YAlGa2N4 (I-4), +1.6% uniaxial strain along [001] / HSE06@PBE / calculated bandgap: 3.19 eV
ScPb$_2$SbO$_6$ (P4/mmm), +2.4% biaxial strain in the (100) plane / PBE / calculated bandgap: 2.00 eV
alpha-Ga2O3 (R-3c), -2.4% biaxial strain in the (0001) plane / r2SCAN / calculated bandgap: 3.88 eV; vs lab value: unstrained Ga2O3 (α, corundum, R-3c): band gap 5.1 eV
Hg2Be5S6Te (R3m) / PBEsol / calculated bandgap: 0.00 eV
MnCd$_3$O$_4$ (P4/mmm) / r2SCAN / calculated bandgap: 0.00 eV
Tl$_2$As$_2$SnS$_6$ (P$\bar{3}$) / HSE06@PBE / calculated bandgap: 1.62 eV; vs lab value: optical gap 1.68 eV (at an unstated temperature, by diffuse reflectance)
hafnium titanate (Cm), +2% biaxial strain in the (010) plane / PBE / calculated bandgap: 2.99 eV; vs lab value: HfTiO4 (orthorhombic, Pbcn): optical gap 3.42 eV (nanostructure, nanocrystalline sputtered film, allowed indirect transition, optical transmission)
HfSiC$_2$ (P6$_3$mc), +1.6% biaxial strain in the (0001) plane / PBE / calculated bandgap: 1.12 eV
In$_2$GaAl$_3$N$_6$ (P31m) / HSE06@PBE / calculated bandgap: 2.54 eV
willemite-II trisilicon tetranitride (I$\bar{4}$3d) / GLLB-SC / calculated bandgap: 6.92 eV; vs lab value: Si3N4 (amorphous): band gap 5.0 eV (stoichiometric)
gallium monosulfide, atomically thin sheet, -1.5% uniaxial strain in its plane, at right angles to a shortest lattice vector / WC / calculated bandgap: 2.42 eV
MgCdF$_4$ (Cmmm) / HSE06 / calculated bandgap: 6.39 eV
Ga$_3$Al$_4$P$_7$ (R3m), R3m order with 29% unlike pairs / revPBE+D3(BJ) / calculated bandgap: 1.63 eV
Ga4TeSeS2 (P3m1) / HSE06@PBE / calculated bandgap: 1.05 eV
HfWTe$_4$ (P2/m) / r2SCAN / calculated bandgap: 0.00 eV
Ga2BiSb3Te9, sheet / HSE06 (remark: doubtful: the step to a band edge, which was taken from another method's bands, may not hold here) / calculated bandgap: 0.62 eV
InAl3O6 (Cm), -2.25% biaxial strain in the (100) plane, other dimensions held / WC / calculated bandgap: 3.38 eV
MgZrCSe (P3m1) / HSE06@PBE / calculated bandgap: 1.74 eV
Sc$_3$InN$_4$ (Pm$\bar{3}$m) / PBEsol / calculated bandgap: 0.44 eV
CuPb$_4$P$_3$ (P$\bar{6}$m2), at 1 GPa / PBEsol / calculated bandgap: 0.00 eV
Ba$_2$ScNbO$_6$ (Pmm2), +2.4% biaxial strain in the (010) plane, other dimensions held / r2SCAN / calculated bandgap: 1.85 eV
AlInN2 (R3m) / HSE06@PBE / calculated bandgap: 1.91 eV; vs lab value: Al0.5In0.5N (alloy, wurtzite, P63mc): optical gap 2.56 eV (film, sputtered on sapphire, degenerate n-type 10^20-10^21 cm-3, Burstein-Moss shifted)
MgVAsO6 (Cm) / HSE06 / calculated bandgap: 3.86 eV
TaWRu$_2$ (Pmmm) / AM05 / calculated bandgap: 0.00 eV
Mg$_4$NAsCl$_2$ (I$\bar{4}$m2), on the lattice of Mg4NPCl2 / HSE06@PBE / calculated bandgap: 2.35 eV
Li$_4$MnCo$_3$O$_8$ (R$\bar{3}$m) / HSEsol / calculated bandgap: 0.00 eV
Y$_2$Sc$_2$InN$_5$ (P1), P1 order with 53% unlike pairs / PBEsol / calculated bandgap: 0.71 eV
InAl$_3$P$_2$As$_2$ (P3m1) / PBEsol / calculated bandgap: 0.83 eV
luzonite-type In3GaAs4 (P-43m) / PW91 (remark: doubtful: so small a gap may close between the k-points) / calculated bandgap: 0.03 eV; vs lab value: In3GaAs4 (alloy, F-43m): band gap 0.57 eV (13 K, photoluminescence)
TaNb$_4$C$_5$ (R$\bar{3}$m) / PBEsol / calculated bandgap: 0.00 eV
strontium titanium trioxide (Amm2), -1.5% uniaxial strain along [001] / LDA (remark: doubtful) / calculated bandgap: 1.75 eV; vs lab value: unstrained SrTiO3 (perovskite, Pm-3m): band gap 3.3 eV
ZrSiC2 (P63mc), -3% biaxial strain in the (0001) plane, other dimensions held / GW (G0W0@PBE) / calculated bandgap: 0.99 eV